Computed values

formula & symmetry & system & method & result & measured \\
\hline
Ge5HfN8 & I-4 & - & GGA-PBEsol & lattice constant a 6.956 Å; c 6.907 Å & - \\
TiPBr & Pmmn & Sc on the Ti site (Sc_Ti), 1 in 8 & PBE+D3(BJ) & lattice constant a 3.530 Å; lattice constant b 4.875 Å; c 7.612 Å; average bond length at the dopant site (6 nearest neighbors) 2.582 Å; change in cell volume per atom 2.080 % & - \\
CoCuSi4 & R-3m & Ge on the Si site (Ge_Si) (10-fold site), under +4.5% of biaxial strain in the (0001) plane ({111} on the underlying cubic axes), 1 in 16 & GGA-PBEsol & lattice constant a 4.026 Å; c 18.25 Å; average bond length at the dopant site (10 nearest neighbors) 2.643 Å; change in cell volume per atom 0.432 % & - \\
HfTiV2O8 & Cm & - & GGA-PBEsol & lattice constant a 10.55 Å; lattice constant b 3.855 Å; c 7.475 Å; ρ 5.359 g/cm3; mean nearest-neighbor separation 1.862 Å; conventional unit-cell parameter β 111.5 ° & - \\
Bi2Sb2As2Se2Te7 & - & P substituting for Se (6-fold site) in a sheet, 1 in 4 & GGA-PBE & lattice constant a 4.212 Å; lattice constant b 11.11 Å; thickness excluding van der Waals radii 7.492 Å; average bond length at the dopant site (6 nearest neighbors) 2.960 Å; relative variation of the area per atom -0.657 % & - \\
Nb3VC2N2 & P3m1 & Cl on the C site (Cl_C) (next to 3 Nb and 3 V), 12.5% Cl & GGA-PBEsol & lattice constant a 2.948 Å; c 11.32 Å; average bond length at the dopant site (6 nearest neighbors) 2.321 Å; change in cell volume per atom 2.199 % & - \\
In2GaP3 & P3m1 & - & GGA-PBEsol & lattice constant a 4.054 Å; c 9.949 Å & - \\
GeSiO4 & P21 & - & GGA-PBEsol & lattice constant a 4.975 Å; lattice constant b 5.014 Å; c 7.020 Å; ρ 3.123 g/cm3; conventional unit-cell parameter β 90.22 ° & - \\
CaC2-II & C2/c & - & GGA-PBEsol & lattice constant a 6.517 Å; lattice constant b 4.076 Å; c 7.293 Å; ρ 2.286 g/cm3; mean nearest-neighbor separation 1.686 Å; conventional unit-cell parameter β 106.0 ° & a = 6.6, b = 4.19, c = 7.31 Å (83 K, on the paper's own axes), density = 2.17 g/cm³ (II, X-ray density) \\
Sn2S2SeTe & P3m1 & In on the Sn site (In_Sn) (next to 3 S and 3 Se), 1 in 8 & PBE+D3(BJ) & lattice constant a 3.799 Å; c 11.82 Å; average bond length at the dopant site (6 nearest neighbors) 2.697 Å; change in cell volume per atom -1.612 % & - \\
β-FeB & Pnma & Co substituting for Fe, 25% Co & GGA-PBE & lattice constant a 5.368 Å; lattice constant b 2.971 Å; c 3.967 Å; average bond length at the dopant site (7 nearest neighbors) 2.118 Å; change in cell volume per atom -0.523 % & - \\
AuZnGa & P31m & Cu substituting for Au (next to 6 Ga and 3 Zn), 1 in 9 & r²SCAN & lattice constant a 7.221 Å; c 3.254 Å; average bond length at the dopant site (9 nearest neighbors) 2.581 Å; change in cell volume per atom -2.055 % & - \\
Sb2Se3 & Pnma & P on the Se site (P_Se) (2-fold site), 1 in 24 & PBE+D3(BJ) & lattice constant a 11.73 Å; lattice constant b 3.961 Å; c 11.22 Å; average bond length at the dopant site (2 nearest neighbors) 2.615 Å; change in cell volume per atom -0.931 % & - \\
PbSe & - & (110) surface slab, about 9 Å thick & GGA-PBEsol & lattice constant a 4.314 Å; lattice constant b 6.101 Å; mean nearest-neighbor separation 2.854 Å; thickness excluding van der Waals radii 6.366 Å & - \\
NiAl & R-3m & - & GGA-PBE & lattice constant a 2.731 Å; c 11.71 Å; ρ 5.642 g/cm3; mean nearest-neighbor separation 2.509 Å; minimum distance between any two atoms 2.509 Å & NiAl (Pm-3m): density = 5.86 g/cm³ \\
WMo3Se2Te6 & P3m1 & S on the Se site (S_Se) (next to 3 W), 1 in 6 & rev-vdW-DF2 & lattice constant a 3.469 Å; c 27.64 Å; average bond length at the dopant site (3 nearest neighbors) 2.442 Å; change in cell volume per atom -0.421 % & - \\
SnGe2Si5 & Cm & - & r²SCAN & lattice constant a 13.21 Å; lattice constant b 3.980 Å; c 6.912 Å; ρ 3.751 g/cm3; mean nearest-neighbor separation 2.399 Å; conventional unit-cell parameter β 99.91 ° & - \\
TaNbAsP & Imm2 & - & GGA-PBE & lattice constant a 3.390 Å; lattice constant b 3.416 Å; c 11.61 Å; ρ 9.380 g/cm3; mean nearest-neighbor separation 2.564 Å; minimum distance between any two atoms 2.535 Å & - \\
InGaP2 & Cm & - & GGA-PBEsol & lattice constant a 6.925 Å; lattice constant b 3.998 Å; c 6.954 Å; ρ 4.508 g/cm3; mean nearest-neighbor separation 2.402 Å; avg. distance from P to its 4 NNs 2.454 Å & - \\
HfNbSeSTe2 & - & As on the Se site (As_Se) in a sheet, 1 in 6 & GGA-PBEsol & lattice constant a 7.187 Å; lattice constant b 12.47 Å; thickness excluding van der Waals radii 3.919 Å; average bond length at the dopant site (3 nearest neighbors) 2.594 Å; relative variation of the area per atom -0.016 % & - \\
Pt2SSe3 & P3m1 & Cl substituting for S, 1 in 4 & PBE+D3(BJ) & lattice constant a 3.731 Å; c 9.675 Å; average bond length at the dopant site (3 nearest neighbors) 2.593 Å; change in cell volume per atom 1.795 % & - \\
Cd2HgS2Se & P3m1 & In on the Hg site (In_Hg), 1 in 4 & GGA-PBE & lattice constant a 4.285 Å; c 10.53 Å; average bond length at the dopant site (4 nearest neighbors) 2.619 Å; change in cell volume per atom 1.066 % & - \\
K5Ca2Bi3 & I4/mmm & - & GGA-PBE & lattice constant a 5.666 Å; c 26.29 Å; ρ 3.552 g/cm3; mean nearest-neighbor separation 3.552 Å; minimum distance between any two atoms 3.285 Å & - \\
Au2CuSn3 & P-3m1 & - & GGA-PBEsol & lattice constant a 4.267 Å; c 16.04 Å & - \\
In2Ga3As5 & Cm & - & GGA-PBEsol & lattice constant a 7.141 Å; lattice constant b 4.125 Å; c 17.06 Å & - \\
MgZn2O3 & P3m1 & Mn on the Zn site (Mn_Zn) (site 1 of 4), 1 in 12 & GGA-PBEsol & lattice constant a 3.260 Å; c 15.55 Å; average bond length at the dopant site (4 nearest neighbors) 2.019 Å; change in cell volume per atom 0.568 % & - \\
SiGe & P63/mmc & - & GGA-PBEsol & lattice constant a 3.925 Å; c 12.83 Å & - \\
Ti2TaAlC2 & P63mc & Nb substituting for Ta, 25% Nb & GGA-PBEsol & lattice constant a 3.071 Å; c 18.53 Å; average bond length at the dopant site (3 nearest neighbors) 2.134 Å; change in cell volume per atom 0.093 % & - \\
alpha-WSi2 & - & under -3.6% of biaxial strain in the (001) plane & GGA-PBEsol & lattice constant a 3.089 Å; c 7.954 Å & unstrained WSi2 (tetragonal, I4/mmm): a = 3.213 Å \\
WN & P63mc & - & GGA-PBEsol & lattice constant a 2.890 Å; c 6.412 Å & - \\
4H-SiC & P63mc & B on the Si site (B_Si) (site 1 of 2), 25% B & GGA-PBEsol & lattice constant a 3.010 Å; c 9.946 Å; average bond length at the dopant site (4 nearest neighbors) 1.908 Å; change in cell volume per atom -5.169 % & - \\
Cs2Cd2Cl3Br3 & P-6m2 & - & GGA-PBE & lattice constant a 7.750 Å; c 6.783 Å; ρ 3.938 g/cm3; mean nearest-neighbor separation 2.958 Å; avg. distance from Cd to its 6 NNs 2.745 Å & - \\